LaMo2B2 (lanthanum molybdenum boride) (I4/mmm, no. 139) / PET-OMat-S (machine-learned potential) / elastic stiffness constant C44: 75.71 GPa / ν_VRH: 0.245 / isotropic aggregate VP: 4.924 km s⁻¹ / transverse sound velocity vt of the polycrystalline aggregate: 2.861 km s⁻¹ / Debye temperature (elastic): 375.1 K
RbLaO2 (rubidium lanthanum oxide) (R-3m, no. 166) / PET-OMAD-S (machine-learned potential) / elastic stiffness constant C44: 36.95 GPa / ν_VRH: 0.224 / isotropic aggregate VP: 5.518 km s⁻¹ / transverse sound velocity vt of the polycrystalline aggregate: 3.292 km s⁻¹ / Debye temperature (elastic): 405.0 K
Co2ZrSi2 (cobalt zirconium silicide) (I4/mmm, no. 139), at 15 gigapascals / PET-OMAD-S (machine-learned potential) / elastic stiffness constant C44: 141.0 GPa / ν_VRH: 0.279 / isotropic aggregate VP: 7.654 km s⁻¹ / transverse sound velocity vt of the polycrystalline aggregate: 4.238 km s⁻¹ / Debye temperature (elastic): 609.7 K
ordered In0.75Al0.25As (P-4m2, no. 115) / PBEsol / elastic stiffness constant C44: 37.82 GPa / ν_VRH: 0.290 / Vickers hardness (empirical model): 4.322 GPa / isotropic aggregate VP: 4.315 km s⁻¹ / transverse sound velocity vt of the polycrystalline aggregate: 2.345 km s⁻¹ / Debye temperature (elastic): 260.4 K
Al2GaP2As (I-4m2, no. 119) / GFN1-xTB (tight binding) / elastic stiffness constant C44: 45.06 GPa / ν_VRH: 0.282 / Vickers hardness (empirical model): 5.248 GPa / isotropic aggregate VP: 5.887 km s⁻¹ / transverse sound velocity vt of the polycrystalline aggregate: 3.241 km s⁻¹ / Debye temperature (elastic): 385.0 K
calcite-type MgCO3 / PET-OMAD-S (machine-learned potential) / elastic stiffness constant C44: 57.26 GPa / largest normal-mode wavenumber at the simulation cell's Brillouin-zone center: 1434 1/cm / ν_VRH: 0.231 / isotropic aggregate VP: 8.291 km s⁻¹ / transverse sound velocity vt of the polycrystalline aggregate: 4.907 km s⁻¹ / Debye temperature (elastic): 769.3 K; vs measured: C44 54.8 GPa (ultrasonic), Poisson's ratio 0.247 (magnesite), longitudinal speed of sound 8.2 km/s (magnesite), transverse speed of sound 4.75 km/s (magnesite), Debye temperature 746.8 K (single crystal, 298 K, from elastic constants, Hill average from single-crystal elastic constants, ultrasonic pulse)
B2 TlCa / LDA / elastic stiffness constant C44: 36.76 GPa / ν_VRH: 0.266 / isotropic aggregate VP: 3.137 km s⁻¹ / transverse sound velocity vt of the polycrystalline aggregate: 1.771 km s⁻¹ / Debye temperature (elastic): 196.7 K
alpha-KHF2 (I4/mcm), at 4 GPa / PET-OMAD-S (machine-learned potential) / elastic stiffness constant C44: 15.84 GPa / ν_VRH: 0.336 / isotropic aggregate VP: 5.219 km s⁻¹ / transverse sound velocity vt of the polycrystalline aggregate: 2.594 km s⁻¹ / Debye temperature (elastic): 378.7 K